1. RhAg₆F₁₂ [R3̄]: DFT (r2SCAN) V/N 14.6 Å3/atom
2. ordered RhIn₀.₇₅Ga₀.₂₅ [P4/mmm]: r2SCAN+rVV10 V/N 15.5 Å3/atom
3. La₂NF [R3̄m]: DFT (r2SCAN) V/N 18.3 Å3/atom
4. AlV [P4/mmm]: DFT (r2SCAN) V/N 14.8 Å3/atom
5. MnCa₂S₃ [Pnma]: r2SCAN+rVV10 V/N 21.3 Å3/atom
6. MgGaVO4 [P4122]: r2SCAN+U V/N 10.3 Å3/atom
7. SnNiCa [P2₁/c]: DFT (r2SCAN) V/N 22.4 Å3/atom
8. ScNi4As2 [P42/mnm]: DFT (r2SCAN) V/N 13.1 Å3/atom
9. Ir₃Ge₇ [Im3̄m]: DFT-PBEsol V/N 16.3 Å3/atom
10. Ti₃Ba₃O₈ [Cmcm]: DFT (r2SCAN) V/N 14.4 Å3/atom
11. MnPd12Bi3 [P4/mmm]: DFT (r2SCAN) V/N 16.6 Å3/atom
12. Cu₂AgPS₄ [Pmn2₁]: hybrid DFT (HSE06) V/N 18.9 Å3/atom
13. defect chalcopyrite Ga₂MnS₄: r2SCAN+rVV10 V/N 21.4 Å3/atom [experimental value: Ga2MnS4 (C2/c): volume = 20.77 Å³/atom (diffraction)]
14. FePd2 [I41/amd]: DFT (r2SCAN) V/N 14.2 Å3/atom
15. Mg₂Ge₃O₈ [C2/m]: DFT (r2SCAN) V/N 10.2 Å3/atom
16. CdCu₂SiSe₂S₂ [C2]: DFT (r2SCAN) V/N 20.6 Å3/atom
17. AgMgY [P6̄2m]: DFT (r2SCAN) V/N 23.5 Å3/atom [experimental value: volume = 23.37 Å³/atom (diffraction)]
18. D03 Fe₃Ge: DFT (r2SCAN) V/N 11.9 Å3/atom [experimental value: Fe3Ge (P63/mmc): volume = 12.21 Å³/atom (diffraction)]
19. YRbTe₂ [P6₃/mmc]: DFT (r2SCAN) V/N 37.6 Å3/atom
20. PtY₃O [Cmcm]: DFT (r2SCAN) V/N 20.7 Å3/atom
21. CoCu₂SiO₅ [P2₁]: r2SCAN+U V/N 11.0 Å3/atom
22. Ta₂Ge [Pnma]: r2SCAN+rVV10 V/N 16.7 Å3/atom
23. CoNi₂O₄ spinel [Fd3̄m]: DFT (r2SCAN) V/N 9.6 Å3/atom
24. Zr2SnO6 [P-31m]: B3LYP V/N 12.6 Å3/atom